DFT results

In the lab, CaB2SnO6 (nordenskioldine, R-3) at ambient pressure shows a size of the birefringence of 0.118. In the lab, CaB2SnO6 (nordenskiöldine, dolomite type, R-3) at ambient pressure shows a refractive index of 1.778 (at 589 nm, in the basal plane, natural mineral). We ran GGA-PBEsol on nordenskiöldine (CaB2SnO6) (under 6 GPa pressure) and found that its lowest optical phonon at the zone centre (negative if imaginary) is 158.7 cm⁻¹, its mean electronic relative permittivity is 3.340, its long-wavelength refractive index (mean over directions) is 1.827 and its birefringence (extraordinary less ordinary index) is -0.141.
We ran r²SCAN+D3(BJ) on SiS2-type beryllium dichloride and found that its longest distance from Cl to its first shell of neighbours is 2.025 Å.
We ran LDA on L11 CuPt (remark: doubtful) and found that its density of states within about 0.2 eV of the Fermi level is 0.420 states/eV per atom.
We ran GGA-PBEsol on 2H-carborundum (under +1.12% shear between [0001] and [1-100]) and found that its mean distance to the nearest neighbour is 1.881 Å, its shortest distance from Si to its first shell of neighbours is 1.880 Å and its longest distance from Si to its first shell of neighbours is 1.897 Å.
We ran GGA-PBEsol on FeMoSi2 in P21 (-1% biaxial strain in the (001) plane) and found that its lattice constant a is 4.606 Å, its lattice constant b is 4.576 Å, its lattice constant c is 4.733 Å, its density is 6.924 g/cm³, its mean distance to the nearest neighbour is 2.325 Å and its shortest distance from Mo to its first shell of neighbours is 2.434 Å.
We ran PW91 on Al6Cu2Ir in I4/mmm, #139 (under 3 GPa pressure) and found that its density of states within about 0.2 eV of the Fermi level is 0.339 states/eV per atom.
In the lab, GaSb (P63mc) shows a band gap of 0.84 eV (nanostructure, monochromated valence EELS onset). We ran GW (G0W0 from PBE) on wurtzite gallium(III) antimonide in P6_3mc, #186 (under 2 GPa pressure) and found that its computed band gap is 0.63 eV.
We ran PW91 on Fe2KS6 in Fd-3m, #227 (fixed KOs2S6 cell) and found that its density of states within about 0.4 eV of the Fermi level is 0.927 states/eV per atom, its spin polarisation near the Fermi level is -30.65 % and its largest spin moment on one atom is 1.988 μB.